DFT results

Calculations on MnAu9Pt2 in P4/mmm with DFT (r2SCAN) yield a DOS within ~0.4 eV of E_F of 0.345 states/eV per atom, a spin polarization near the Fermi level of -9.65 % and a maximum local spin moment of 4.260 μB.

Calculations on TiRe3S4Se4 in P3m1 with r2SCAN+D3(BJ) yield a DOS within ~0.4 eV of E_F of 0.728 states/eV per atom, a C11 of 39.27 GPa, a C12 of 79.18 GPa, a C13 of 10.87 GPa, a C33 of 56.75 GPa and a C44 of 14.10 GPa.

Calculations on TaTi3SiC2 in Cmcm with DFT (LDA) yield a DOS within ~0.4 eV of E_F of 0.424 states/eV per atom.

Experimentally, unstrained ZnV2O4 (I41/amd) has an ordered moment of 0.65 μB (for V, 1.8 K, neutron powder diffraction). With SOGGA, we obtain for ZnV2O4 in I41/amd ((001) biaxial strain, ε = +3%) a DOS within ~0.4 eV of E_F of 0.696 states/eV per atom and a maximum local spin moment of 1.521 μB.

Calculations on Ru6In5Sn in Cmmm ((001) biaxial strain, ε = -1%) with DFT (PBEsol) yield a DOS within ~0.4 eV of E_F of 0.959 states/eV per atom, an E_strain of 2.590 meV per atom and a mean in-plane normal stress in the tension-positive convention of -2.526 GPa.

Calculations on AgNiF4 in P21/c (↑↑↓↓ spin order) with DFT (r2SCAN) yield a DOS within ~0.4 eV of E_F of 0.562 states/eV per atom, a maximum local spin moment of 1.501 μB and a magnetic energy difference E − E(FM start) of 122.9 meV per Ni atom.

With DFT (r2SCAN), we obtain for BaNi4O8 in R-3m a DOS within ~0.4 eV of E_F of 0.390 states/eV per atom, a spin polarization near the Fermi level of 13.74 % and a maximum local spin moment of 1.649 μB.

Calculations on Hf2ZrNi4Si4 in Immm (-1% uniaxial deformation along [001]) with hybrid DFT (HSE06) yield a DOS within ~0.4 eV of E_F of 0.233 states/eV per atom, an E_strain of 1.419 meV per atom and a longitudinal stress in uniaxial tension (+) or compression (−) of -3.454 GPa.